Within DFT-LDA, YAP (YAlO3) is found to have a computed max. energy gap near E_F of 5.590 eV and a computed ε(lowest unoccupied) − ε(highest occupied) of 5.590 eV.
Te substituting for Se in tetragonal GeSe2 (space group I-42d) (1 in 32) was studied in DD-r2SCANH, where its computed max. energy gap near E_F equals 2.822 eV and its computed ε(lowest unoccupied) − ε(highest occupied) equals 2.822 eV. Experiment gives undoped GeSe2 (P21/c) a band gap of 2.74 eV (at an unstated temperature).
B substituting for O in CaC2-type BaO2 (1 in 16) was studied in DD-RSH-CAM, where its computed max. energy gap near E_F equals 3.322 eV, its computed ε(lowest unoccupied) − ε(highest occupied) equals 1.770 eV, its net spin magnetization integrated over the cell equals 1 μB and its max. atomic spin moment m_s equals 0.081 μB.
cubic WO3 (space group Pm-3m) was studied in hybrid DFT (HSE06), where its computed max. energy gap near E_F equals 1.636 eV and its computed ε(lowest unoccupied) − ε(highest occupied) equals 1.636 eV. In the lab, WO3 (monoclinic) shows a band gap of 2.6 eV (approximate value).
Within B1WC, orthorhombic LaGaO3 is found to have a computed max. energy gap near E_F of 5.191 eV and a computed ε(lowest unoccupied) − ε(highest occupied) of 5.191 eV. In experiments on LaGaO3 (Pnma), the band gap is 4.4 eV.
Within DFT (r2SCAN), the neutral Li interstitial in orthorhombic CsRbPdS2 (space group Imm2) (35-atom cell) is found to have a computed max. energy gap near E_F of 1.290 eV and a computed ε(lowest unoccupied) − ε(highest occupied) of 0.000 eV.
Within AM05+U+SOC, Dy substituting for Gd in orthorhombic GdAlO3 (25% Dy) (remark: doubtful) is found to have a computed max. energy gap near E_F of 4.150 eV. When undoped GdAlO3 (Pnma) is measured, the optical gap is 7.08 eV (host exciton energy).
Within hybrid DFT (HSE06), a neutral missing O atom (next to 2 Fe and 2 Zr) in orthorhombic Fe2ZrO5 (space group Cmcm) (48-atom cell) (remark: doubtful: the result may owe much to the strain of another method's geometry) is found to have a computed max. energy gap near E_F of 1.688 eV and a computed ε(lowest unoccupied) − ε(highest occupied) of 0.725 eV.
Within r2SCAN+D3(BJ)-ATM, Y substituting for Sc in rhombohedral Mg2ScBiO6 (space group R3) (1 in 7) (remark: doubtful: the cell isn't fully relaxed) is found to have a computed max. energy gap near E_F of 2.576 eV and a computed ε(lowest unoccupied) − ε(highest occupied) of 2.576 eV.
Within hybrid DFT (HSE06), a neutral missing As atom (next to 4 In) in orthorhombic In7AlP4As4 (space group Cmm2) (32-atom cell) is found to have a computed max. energy gap near E_F of 0.736 eV and a computed ε(lowest unoccupied) − ε(highest occupied) of 0.000 eV.
Cl substituting for O (next to 1 Ni and 2 W) in wolframite NiWO4 (1 in 16) was studied in hybrid DFT (HSE06) (remark: not the ground state), where its computed max. energy gap near E_F equals 2.309 eV, its computed ε(lowest unoccupied) − ε(highest occupied) equals 1.104 eV, its net spin magnetization integrated over the cell equals 7 μB and its max. atomic spin moment m_s equals 1.748 μB. As measured, undoped NiWO4 (wolframite, P2/c) has a band gap of 2.97 eV.
Pd substituting for Si in hexagonal SiO2 (space group P6322) (1 in 12) was studied in vdW-DF-cx, where its computed max. energy gap near E_F equals 4.270 eV and its computed ε(lowest unoccupied) − ε(highest occupied) equals 0.000 eV. Experimentally, undoped SiO2 (amorphous) has a band gap of 8.9 eV (approximate).
Within hybrid DFT (HSE06), a neutral missing Cd atom (site 2 of 6) in monoclinic Cd6SSe4Te (space group Cm) (36-atom cell) is found to have a computed max. energy gap near E_F of 1.398 eV and a computed ε(lowest unoccupied) − ε(highest occupied) of 0.000 eV.
A neutral As-on-Al antisite (site 3 of 5) in monoclinic GaAl5As3Sb3 (space group Pm) (48-atom cell) was studied in evGW@r2SCAN, where its computed max. energy gap near E_F equals 0.799 eV and its computed ε(lowest unoccupied) − ε(highest occupied) equals 0.799 eV.
Within hybrid DFT (HSE06), a neutral missing Mn atom in a sheet of Mg2MnI6 (36-atom cell) is found to have a computed max. energy gap near E_F of 3.628 eV, a computed ε(lowest unoccupied) − ε(highest occupied) of 0.141 eV, a net spin magnetization integrated over the cell of 13 μB and a max. atomic spin moment m_s of 4.621 μB.
Within hybrid DFT (HSE06), P substituting for O in CaOF (space group C2/m) (1 in 8) is found to have a computed max. energy gap near E_F of 2.015 eV, a computed ε(lowest unoccupied) − ε(highest occupied) of 1.551 eV, a net spin magnetization integrated over the cell of 1 μB and a max. atomic spin moment m_s of 0.150 μB.
A neutral missing P atom (site 5 of 7) in monoclinic Ga6Al2NP7 (space group Pm) (32-atom cell) was studied in hybrid DFT (HSE06) (remark: doubtful), where its computed max. energy gap near E_F equals 0.833 eV, its net spin magnetization integrated over the cell equals 0.000 μB and its max. atomic spin moment m_s equals 0.000 μB.
Within HISS, Hf substituting for In (site 1 of 5) in monoclinic In5AlAs2Sb4 (space group Pm) (1 in 10) is found to have a computed max. energy gap near E_F of 0.807 eV and a computed ε(lowest unoccupied) − ε(highest occupied) of 0.000 eV.
Within DFT (r2SCAN), orthorhombic YInZnS3 (space group Cmcm) is found to have a computed max. energy gap near E_F of 2.201 eV and a computed ε(lowest unoccupied) − ε(highest occupied) of 2.201 eV.
Within hybrid DFT (HSE06), Ge substituting for P in beta′-LiNiPO4 (1 in 6) (remark: doubtful: the run may have ended in a false, metastable or unconverged electronic or spin state) is found to have a computed max. energy gap near E_F of 2.515 eV, a computed ε(lowest unoccupied) − ε(highest occupied) of 1.867 eV, a net spin magnetization integrated over the cell of 13 μB and a max. atomic spin moment m_s of 2.137 μB. Experimentally, undoped LiNiPO4 (Pnma) has an optical gap of 5.1 eV (powder, main absorption edge in diffuse reflectance).
Within rVV10, Se substituting for O in AsOF (space group P21) (25% Se) is found to have a computed max. energy gap near E_F of 2.701 eV and a computed ε(lowest unoccupied) − ε(highest occupied) of 2.701 eV.
A neutral Te-on-Se antisite (site 1 of 4) in trigonal GaAlTeSe (space group P3m1) (48-atom cell) was studied in r2SCAN+D4, where its computed max. energy gap near E_F equals 1.023 eV and its computed ε(lowest unoccupied) − ε(highest occupied) equals 1.023 eV.
Within hybrid DFT (HSE06), Si substituting for Al (site 1 of 4) in monoclinic Al2BP3 (space group Cm) (1 in 24) is found to have a computed max. energy gap near E_F of 1.587 eV and a computed ε(lowest unoccupied) − ε(highest occupied) of 0.000 eV.
orthorhombic In2Al2As3Sb (space group Pmm2) was studied in HSEsol, where its computed max. energy gap near E_F equals 0.920 eV and its computed ε(lowest unoccupied) − ε(highest occupied) equals 0.920 eV.